{"formula": "SnCd3SeTe3", "sg": "Amm2", "xc": "LAK", "calculated Eg^dir [eV]": 1.297}
{"formula": "MgY2HfO6", "sg": "R3, No. 146", "xc": "WC", "calculated Eg^dir [eV]": 4.760}
{"formula": "C10H34N4Na2O22P4", "sg": "P-1, No. 2", "xc": "r²SCAN+D3(BJ)", "calculated Eg^dir [eV]": 4.658}
{"formula": "SiI3", "sg": "R-3, No. 148", "xc": "rSCAN", "calculated Eg^dir [eV]": 3.353}
{"formula": "Cu2HgSiSeS2Te", "sg": "Cm", "case": "+2% uniaxial strain along [001]", "xc": "DFT-r2SCAN", "calculated Eg^dir [eV]": 0.574}
{"formula": "BaCaNH", "sg": "P6_3mc, No. 186", "xc": "GW (G₀W₀@HSE06)", "calculated Eg^dir [eV]": 2.870}
{"formula": "CaPb2Te3", "sg": "Immm, No. 71", "case": "fixed CaSn2Te3 cell", "xc": "DFT-HSE06", "calculated Eg^dir [eV]": 1.810}
{"formula": "Zn2TiO4", "sg": "P4322", "lab value": "Zn2TiO4 (cubic inverse spinel, Fd-3m): optical gap = 3.56 eV (direct Tauc plot, phase assigned within multiphase powder, diffuse reflectance Tauc plot)", "xc": "DFT-HSE06", "calculated Eg^dir [eV]": 4.121}
{"formula": "ordered Si0.125Ge0.875", "sg": "P-4m2, No. 115", "case": "under uniaxial strain of +3% in the [001] direction", "xc": "M06", "calculated Eg^dir [eV]": 1.064}
{"formula": "3R-WS2", "sg": "R3m", "case": "+3% shear strain between [1-100] and [11-20]", "lab value": "WS2 (single layer, P63/mmc): hole mass = 0.4 m_e (monolayer, film, 110 K, ARPES); unstrained WS2 (3R, R3m): smallest direct gap = 2.06 eV (77 K, A exciton transition energy, exciton binding not added)", "xc": "HSE06+D3", "calculated Eg^dir [eV]": 2.420, "reciprocal of the direction-averaged inverse hole effective mass [m_0]": 0.651, "E_strain [meV/atom]": 4.990, "σ_shear [GPa]": 3.100}
{"formula": "NaRhS2", "sg": "P-3m1, No. 164", "xc": "LC-ωPBE", "calculated Eg^dir [eV]": 7.246}
{"formula": "Ba2CeSnO6", "sg": "Fm-3m, No. 225", "xc": "HISS", "calculated Eg^dir [eV]": 5.220}
{"formula": "ordered Ba0.5Sr0.5Sc2O4", "sg": "P-31m, No. 162", "xc": "WC", "calculated Eg^dir [eV]": 4.103}
{"formula": "In7P5As2", "sg": "I-4m2", "case": "+4.5% biaxial strain in the (100) plane", "xc": "B1WC", "remark": "doubtful: the k-mesh, or the interpolation on it, may be too coarse", "calculated Eg^dir [eV]": 0.278}
{"formula": "Al4N3P", "sg": "Cm, No. 8", "xc": "DFT-HSE06", "calculated Eg^dir [eV]": 1.337}
{"formula": "In2Si2O7", "sg": "Fd-3m, No. 227", "case": "(001)-plane biaxial strain: +2%", "xc": "DFT (LDA)", "calculated Eg^dir [eV]": 2.170}